First-principles data

1. KCo₂₀As₆ (space group No. 164): DFT (r2SCAN) largest atomic magnetic moment 1.90 μ_B, μ_0M_s 1.12 T, abs(P(EF)) 65 %, magnetic energy difference ΔE = E_other − EFM (lowest-energy other order) 81 meV per magnetic atom
2. Tl₃Hf₇TaSb₄S₂₄(0001) (space group No. 149): DFT (r2SCAN) (remark: may be polar) specific surface energy 0.16 J/m^2
3. NiTiTe₂ (space group No. 156): DFT (r2SCAN) magnetic moment per atom 0.00 μB per atom
4. Pt₃Bi₂Sb(110) (space group No. 63): DFT (PBEsol) workfunction 4.49 eV
5. CuInZrS₃ (space group No. 62): DFT (r2SCAN) theoretical density 4.59 g/cm^3, formation energy ΔEcp relative to the most competing phases 43 meV atom⁻¹, E_coh 4.57 eV atom⁻¹
6. HfTi₃Ge₇TcF₃₂ (space group No. 8): r²SCAN+rVV10 (remark: the magnetic order is undecided) largest atomic magnetic moment 3.47 μ_B, μ_0M_s 0.09 T, magnetic energy difference ΔE = E_other − EFM (lowest-energy other order) 0.0 meV per magnetic atom
7. Lu₇RhGe₄O₂₀(110) (space group No. 1): DFT (r2SCAN) specific surface energy 1.15 J/m^2
8. Si₂As₂H₇ (space group No. 2): DFT (r2SCAN) shear elastic modulus 3 GPa, Young's modulus of elasticity 7 GPa
9. Magnéli phase trivanadium pentoxide (space group No. 13): r²SCAN+U largest atomic magnetic moment 1.53 μ_B, μ_0M_s 0.71 T, magnetic energy difference ΔE = E_other − EFM (lowest-energy other order) 9 meV per magnetic atom; vs experiment: ordered moment = 0.67 μB (for V, 1.5 K, neutron powder diffraction)
10. ZnTiN₂ (zinc titanium nitride) (space group No. 6), (100) surface: r²SCAN+rVV10 (remark: may be polar) specific surface energy 1.89 J/m^2
11. ZnAlReO3N (space group P-4m2): DFT (r2SCAN) shear elastic modulus 103 GPa, Young's modulus of elasticity 269 GPa
12. CdZn3In4Ge4N12 (space group P1): DFT (r2SCAN) E_coh 3.85 eV atom⁻¹
13. Al2O3 (space group Pna21): DD-r²SCANH calculated electronic band gap 9.08 eV; vs experiment: Al2O3 (α, R-3c): band gap = 8.7 eV (single crystal)
14. Sr₅V₃O₁₃ (space group No. 176): DFT (r2SCAN) magnetic moment per atom 0.00 μB per atom
15. NbTe2 (space group Cc): r²SCAN+D4 ΔEf -0.54 eV atom⁻¹
16. MgNb₃₅N₁₈(010) (space group No. 8): DFT (r2SCAN) specific surface energy 2.81 J/m^2
17. Gd₄NiHf₂O₁₂ (space group No. 1): DFT (r2SCAN) volume per atom 12.7 Å³/atom
18. Zr₂O₃Te (space group No. 14): hybrid DFT (HSE06) calculated electronic band gap 1.41 eV
19. VW₂Ga₂B₄(010) (space group No. 71): DFT (r2SCAN) workfunction 3.99 eV
20. ErRhS₃ (space group No. 62): DFT (r2SCAN) theoretical density 6.81 g/cm^3, formation energy ΔEcp relative to the most competing phases 54 meV atom⁻¹
21. Cu₃O₄(111) (space group No. 2): DFT (r2SCAN) workfunction 6.27 eV
22. Cr₂TiO₈(001) (space group No. 12): HSE06, as a correction to r²SCAN+rVV10 (remark: the crystal distorts in a learned potential) HSE06 E_vac − E_VBM at the most stable surface 9.44 eV, EA (HSE06) 6.64 eV
23. MgCuZn(031) (space group No. 74): DFT (r2SCAN) workfunction 3.82 eV
24. Sr3Al2N4 (space group Pnna): an estimate of Ce³⁺'s light (r²SCAN+U ΔSCF and a learned potential's force constants) estimated ΔE_Stokes(Ce³⁺) 0.22 eV, estimated bandwidth of each component of the Ce³⁺ emission doublet at 300 K 190 meV